Simulation summary

The (11-20) surface of Al2NP (P3m1) (6.9 Å film) was studied in GGA-PBE (remark: doubtful: it includes the strain energy of another functional's geometry), where its E_surf equals 0.35 J/m2.
Within GGA-PBEsol, cubic Fe3 Ni1 (Fm-3m) is found to have a net magnetization of 2.11 μB per atom.
Se substituting for Cl (next to 6 K) in K2NaCl3 (P-3m1) (1 in 12) was studied in GGA-PBEsol, where its calculated largest spacing between adjacent energy levels near the Fermi level equals 3.497 eV and its calculated highest occupied to lowest unoccupied eigenvalue gap equals 0.000 eV.
A substitutional In impurity at the Sn site in a sheet of O1 Sn1 (25% In) was studied in GGA-PBE, where its work function φ equals 4.51 eV.
Within r²SCAN, monoclinic S7 Se1 V2 W2 (Pm) is found to have a DOS near EF (about ±0.4 eV) of 0.416 states/eV per atom.
Within GGA-PBEsol, Ga2NP (P3m1) is found to have an enthalpy of formation of -0.23 eV atom⁻¹.
an orthorhombic Ag1 Cu1 S1(010) slab (Cmcm) (10.1 Å film) was studied in GGA-PBEsol, where its VBM depth below vacuum equals 4.86 eV.
Within r²SCAN, cubic Pd1 Te2 (Pa-3) is found to have an atomic volume of 24.7 Å³ per atom. As measured, Pd1 Te2 (P-3m1) has a volume of 23.90 Å³/atom (113 K, diffraction).
Within GGA-PBEsol, triclinic Al1 Ga3 In2 N6 (P1) is found to have an atomic volume of 12.4 Å³ per atom.
TiVO4 (I-4m2) was studied in GGA-PBE, where its unit-cell edge length a equals 3.762 Å, its c equals 9.559 Å, its density equals 3.996 g/cm3, its mean nearest-neighbour distance equals 1.925 Å and its shortest interatomic distance equals 1.917 Å.
Within GGA-PBEsol, defect chalcopyrite CdGa2S4 (I-4) is found to have an enthalpy of formation of -0.70 eV atom⁻¹.
A (010) slab of S2 Ti1 V1 (about 12 Å thick (on the ordered crystal's own axes), with Cr for the outermost Ti) was studied in GGA-PBEsol (remark: doubtful), where its net magnetization equals 0.25 μB per atom.